Computed values

According to r²SCAN, ScY₂Se₃ (Immm) has a plasma frequency of 5.56 eV, an RMS Fermi velocity of 6.95 ×10⁵ m/s, a bulk resistivity × electron mean free path of 11.7 ×10⁻¹⁶ Ω m², a lowest Drude plasma frequency of 5.08 eV, a largest intraband plasma frequency of 5.95 eV and a ρλ along the most favorable axis of 10.5 ×10⁻¹⁶ Ω m². At the r2SCAN+rVV10 level, Cs₆PoCl₄ (Cmcm) shows an average Bader charge of Cs of 0.81 e, an average Bader charge of Po of -1.42 e and an average Bader charge of Cl of -0.86 e. According to r²SCAN, PtGa (Pnma) has a heat of formation of -0.71 eV/atom. When PtGa (P213) is measured, the formation enthalpy is -115 kJ/mol, or -0.594 eV per atom (give or take 0.024, by direct synthesis calorimetry). At the r2SCAN+rVV10 level, C₂H₁₂Br₄HgN₆ (C2/c) shows a heat of formation of -0.44 eV/atom. According to r2SCAN+rVV10, C2H3KN10O3 (P21/c) has a me* at 2° from the (100) plane normal of 11 m_e and a conduction-band effective mass along b of 20 m_e. According to r²SCAN, Rb₂HfP₂O₈ (P3̄) has a cell volume per atom of 17.1 Å³ per atom. According to r²SCAN, Y3Ir2Si (Pnma) has a plasma frequency of 2.53 eV, an RMS Fermi velocity of 2.78 ×10⁵ m/s, a bulk resistivity × electron mean free path of 22.8 ×10⁻¹⁶ Ω m², a lowest Drude plasma frequency of 1.84 eV, a largest intraband plasma frequency of 3.35 eV and a ρλ along the most favorable axis of 13.5 ×10⁻¹⁶ Ω m². At the r²SCAN level, Ga₂ScLa (Fm3̄m) shows a heat of formation of -0.58 eV/atom. At the r²SCAN level, Ti₃Sb (Pmmn) shows a bulk resistivity times mean free path along the axis where the product is largest of 83.6 ×10⁻¹⁶ Ω m². According to r2SCAN+rVV10, EuO₂H₂Br (P2₁/m) has a net magnetization of 0.91 T and a DOS spin polarization at EF of 74 %. According to r2SCAN+U, NiSb₂F₈ (C2/c) has a maximum local spin magnetic moment μ_spin within a sphere of 1.75 μB. According to r²SCAN, AlTi₂O (P6₃/mmc) has a B0 of 168 GPa. According to r2SCAN+rVV10, Sr4GeBr4 (C2/m) has a calculated band gap of 0.57 eV. According to r2SCAN+U, Ni₃Na₂Cl₈ (R3̄m) has an average electron effective mass of 5.70 m_e. At the r²SCAN level, RuFeTaSc (F4̄3m) shows a maximum local spin magnetic moment μ_spin within a sphere of 0.89 μB. According to r2SCAN+rVV10 shifted to the HSE06 gap, MgAg₂GeTe₄ (I4̄2m) has a n∞ of 3.05, a clamped-ion dielectric permittivity ε(∞) of 9.32, a refractive index at a wavelength of 589 nm of 2.85, a birefringence in the long-wavelength limit of 0.167, a birefringence at 589 nm of 0.454 and an optical absorption edge at 1 μm⁻¹ (direct transitions only) of 0.84 eV. At the r2SCAN+rVV10 level, 1T-TiSe₂ shows a real part of the dielectric function at 633 nm of -2.5 and an imaginary part of the dielectric constant at a wavelength of 633 nm of 11. At the r²SCAN level, Zn₆Ir (Fm3̄m) shows an Ir 5d orbital occupancy per atom of 8.6, an occupied Ir 5d band center relative to the Fermi level of -3.51 eV, a Zn 3d orbital occupancy per atom of 10 and an occupied Zn 3d band center relative to the Fermi level of -8.11 eV. At the r2SCAN+rVV10 level, La₆GeP₂S₃ (C2/m) shows a wavelength of the reflectance dip of 610 nm and a reflectivity at the bottom of the spectral dip of 21 %. According to r²SCAN, In₃AuO₆ (P1̄) has a second-order elastic constant C44 of 56.3 GPa, a second-order elastic constant C55 of 85.4 GPa, a second-order elastic constant C66 of 38.9 GPa, a second-order elastic constant C14 of 9.3 GPa, a second-order elastic constant C15 of 6.4 GPa and a second-order elastic constant C16 of -4.6 GPa. According to r2SCAN + SOC, L12 TaCo3 (Pm-3m) has an orbital moment per Ta atom (M ∥ a) of -0.013 μB and an orbital moment per Co atom (M ∥ a) of 0.036 μB. At the r2SCAN+rVV10 shifted to the HSE06 gap level, C₅H₁₆ClN₂O₄PPd (P1̄) shows a n∞ of 1.65, a clamped-ion dielectric permittivity ε(∞) of 2.73, a refractive index at a wavelength of 589 nm of 1.67, a birefringence in the long-wavelength limit of 0.087, a birefringence at 589 nm of 0.098 and an Abbe's number of 44. At the r²SCAN level, Al₂₀V₂Pr (Fd3̄m) shows a shear modulus G of 63.5 GPa, a Young's modulus of elasticity of 157 GPa, a Poisson's ratio of 0.24, a calculated density of 3.43 g/cm³, a bulk modulus (K) of 99.1 GPa and a universal anisotropy factor AU of 0.03. According to r²SCAN, BaCu3 (P63/mmc) has a lightness (L*) of 77, a CIELAB a* of 4, a CIELAB b* of 1 and a CIE 1976 a,b chroma of 4.